crystal; space group; case; lab value; method; remark; ω_max(Γ) [cm-1]
RuCu₄Al₅; P4/mmm; -; -; GGA-PBEsol; without LO-TO splitting; 409
2H-WSe2; P63/mmc; +0.75% biaxial strain in the (0001) plane; unstrained WSe2 (P63/mmc): highest zone-centre phonon = 310 cm⁻¹ (resonant Raman scattering); r2SCAN+D3(BJ); without LO-TO splitting; 309